Computed values

* CuFeSe2 (P-42m), on the r2SCAN structure: HSE06 calculated E$_{g}$ 1.5 eV
* hexagonal Ba$_{4}$Ge$_{3}$S$_{9}$Cl$_{2}$ (P6$_{3}$, hexagonal): rev-vdW-DF2 formation energy from the elements -1.5 eV/atom
* cubic CsPbCl3 (Pm-3m): r2SCANh calculated direct band gap 2.94 eV
* rocksalt MgS (Fm$\bar{3}$m, cubic): r2SCAN+D4 cell length a 5.184 angstrom; vs experiment: a = 5.2 Å (cubic, 298 K)
* perovskite KCuF$_{3}$ (I4/mcm, tetragonal): revPBE+D3 (remark: without LO-TO splitting) highest Γ-point phonon frequency 453 cm-1
* stibnite-type Bi$_{2}$S$_{3}$: PET-OMat, harmonic, on a structure that the potential relaxed and DFT didn't (remark: without LO-TO splitting) highest Γ-point phonon frequency 289 cm-1
* orthorhombic Th$_{2}$Se$_{5}$ (Pbcn, orthorhombic): revTPSS formation energy from the elements -1.7 eV/atom
* rhombohedral CsYTe$_{3}$O$_{8}$ (R$\bar{3}$, rhombohedral): r2SCAN+D3 cell length a 7.298 angstrom, c lattice constant 28.919 angstrom; vs experiment: a = 7.377, c = 28.933 Å (298 K, diffraction)
* rocksalt CrN (Fm$\bar{3}$m, cubic): LDA atomic volume 8 Å³/atom; vs experiment: volume 8.92 Å³/atom (diffraction)
* γ-CuI (F-43m): MS2 G (polycrystalline average) 16.2 GPa, polycrystalline elastic modulus E 43.4 GPa, Poisson coefficient ν in the isotropic approximation 0.336, C11 56.7 GPa, C12 37.9 GPa, C13 37.9 GPa; vs experiment: C11 45.1 GPa (sphalerite), C12 30.7 GPa (sphalerite)
* monoclinic Ag$_{3}$VO$_{4}$ (C2/c, monoclinic): PBE+D3 cell length a 9.974 angstrom, b-axis length 5.034 angstrom, c lattice constant 10.166 angstrom, beta 115.38 °; vs experiment: a = 10.176, b = 4.978, c = 10.214 Å (single crystal, 100 K, single-crystal X-ray diffraction, on the paper's own axes)
* Cs2CdSn3Se8 (P212121), on the r2SCAN+rVV10 structure: HSE06 calculated direct band gap 2.02 eV; vs experiment: band gap 2.16 eV (orthorhombic)